{"compound": "NaLuTe2", "space_group": "Fd-3m, cubic", "method": "DFT (PBE)", "D_calc [g/cm^3]": 6.09, "E_compound − E_competing phases [meV/atom]": 8, "E_coh [eV per atom]": 3.77}
{"compound": "high-temperature Li3InBr6", "method": "DD-RSH-CAM with spin-orbit coupling", "computed smallest vertical gap relative to the band gap Eg, both from DD-RSH-CAM [eV]": 0.00}
{"compound": "alpha-tungstic oxide", "space_group": "P4/nmm, tetragonal", "method": "r²SCAN+rVV10", "net magnetization [μ_B/atom]": 0.00}
{"compound": "CsBrF4", "space_group": "I4/mcm", "method": "DFT (PBE)", "ΔHf [eV per atom]": -1.69}
{"compound": "BaAlBO4", "space_group": "R3", "method": "r2SCAN meta-GGA", "modulus of elasticity in shear [GPa]": 54.6, "tensile modulus [GPa]": 140}
{"compound": "YCuZnP2", "space_group": "P3m1, trigonal", "method": "HSE06 hybrid DFT", "Eg (HSE06) [eV]": 0.49}
{"compound": "ThCr2Si2-type BaZn2As2", "method": "r2SCAN meta-GGA", "D_calc [g/cm^3]": 6.02, "E_compound − E_competing phases [meV/atom]": 28, "E_coh [eV per atom]": 2.96, "density of states at the Fermi level [per eV per atom]": 0.01}
{"compound": "T′-lanthanum copper oxide", "space_group": "I4/mmm, tetragonal", "lab value": "La2CuO4 (Cmce): density 7.03 g/cm³ (single crystal, annealed in N2)", "method": "r2SCAN meta-GGA", "D_calc [g/cm^3]": 6.64, "E_compound − E_competing phases [meV/atom]": -7, "density of states at the Fermi level [per eV per atom]": 0.11}
{"compound": "Cs2CuInBr6", "space_group": "Fm-3m, cubic", "method": "PBE0", "volume per atom [Å³ per atom]": 32.1}
{"compound": "FeMoCl6", "space_group": "P-31c", "method": "r²SCAN+U+rVV10", "D_calc [g/cm^3]": 3.18, "E_compound − E_competing phases [meV/atom]": -4}
{"compound": "La2FeCrO6", "space_group": "P21/c", "method": "r2SCAN meta-GGA", "largest atomic magnetic moment [μB]": 3.86, "net magnetization [T]": 0.20, "FM stabilisation energy against the most favourable competing order [meV per magnetic atom]": -61}
{"compound": "LiAs2O3Cl", "space_group": "Cm", "method": "r²SCAN+rVV10", "net magnetization [μ_B/atom]": 0.00}
{"compound": "NaGa2H7", "space_group": "R-3c", "method": "r2SCAN meta-GGA", "bulk modulus B [GPa]": 7}
{"compound": "NaBiO3 (sodium bismuthate(V))", "space_group": "Pnma, orthorhombic", "method": "HSE06 hybrid DFT", "computed Eg^dir [eV]": 1.48}
{"compound": "Ba2CaWO6 (barium calcium tungsten oxide)", "space_group": "I4/m, tetragonal", "lab value": "band gap 3.6 eV (powder, diffuse reflectance)", "method": "DFT (PBE)", "computed band-gap energy [eV]": 2.92}
{"compound": "LuAgSe2", "space_group": "P-3m1, trigonal", "method": "r²SCAN+rVV10", "volume per atom [Å³ per atom]": 22.9}